{"formula": "Co₂FeSi", "sg": "No. 63", "xc": "r2SCAN meta-GGA", "bulk modulus B_0 [GPa]": 219}
{"formula": "Ru₄Si₇", "sg": "No. 146", "xc": "r2SCAN meta-GGA", "bulk modulus B_0 [GPa]": 162}
{"formula": "δ′-niobium nitride", "sg": "No. 194", "measured": "NbN (hexagonal epsilon-NbN, P63/mmc): bulk modulus 373.3 GPa (ceramic, 300 K, ultrasonic interferometry)", "xc": "r2SCAN meta-GGA", "bulk modulus B_0 [GPa]": 334}
{"formula": "HfAs₂O₇ (hafnium pyroarsenate)", "sg": "No. 5", "xc": "r2SCAN meta-GGA", "bulk modulus B_0 [GPa]": 91}
{"formula": "Y₁₁ThTa₃TcO₂₈", "sg": "No. 3", "xc": "r2SCAN meta-GGA", "bulk modulus B_0 [GPa]": 157}
{"formula": "Ti₆Ta₂Co₁₇Al₆Si", "sg": "No. 225", "xc": "r2SCAN meta-GGA", "bulk modulus B_0 [GPa]": 197}
{"formula": "ThB2O5", "sg": "P21/c", "xc": "r2SCAN meta-GGA", "bulk modulus B_0 [GPa]": 203}
{"formula": "HgWS₂", "sg": "No. 187", "xc": "r2SCAN meta-GGA", "bulk modulus B_0 [GPa]": 40}
{"formula": "SrTa₄C₄", "sg": "No. 87", "xc": "DFT (PBEsol)", "bulk modulus B_0 [GPa]": 200}
{"formula": "Ta₃Re₄Al", "sg": "No. 139", "xc": "DFT (PBEsol)", "bulk modulus B_0 [GPa]": 281}
{"formula": "MgNi₄O₈", "sg": "No. 166", "xc": "r2SCAN+U+rVV10", "bulk modulus B_0 [GPa]": 122}
{"formula": "ordered CdSiSb₀.₅As₁.₅", "sg": "No. 7", "xc": "r2SCAN+rVV10", "bulk modulus B_0 [GPa]": 65}